Calculated properties

[r2SCAN shifted to the HSE06 gap] tetragonal CuO (#87): refractive index in the long-wavelength limit = 2.53, ion-clamped dielectric constant = 6.38, refractive index at a wavelength of 589 nm = 2.76, Δn(λ → ∞) = 0.649, Δn(589 nm) = 0.857, Abbe's number = 7.6; vs measured: CuO (C2/c): refractive index = 2.63 (at 589 nm, 298 K), electronic permittivity = 6.45 (polycrystal, ellipsometry); CuO (tenorite, C2/c): size of the birefringence = 0.54 (single crystal)
[DFT (r2SCAN)] tetragonal Ca2Pd3CuAs4 (#115): plasma frequency = 4.03 eV, vF,rms = 6.21 ×10⁵ m/s, ρλ = 19.8 ×10⁻¹⁶ Ω m², lowest free-carrier plasma energy = 3.12 eV, Drude plasma energy (maximum over directions) = 4.41 eV, ρλ along the most favorable axis = 16.3 ×10⁻¹⁶ Ω m²
[r2SCAN+rVV10 shifted to the HSE06 gap] KTl2SbCl6 (R3): RI at 589 nm (polarization ⊥ c) = 2.04, index of refraction along c at a wavelength of 589 nm = 2.00
[DFT (r2SCAN)] orthorhombic Co2NiRh3 (#65): DOS at the Fermi level = 0.94 per eV per atom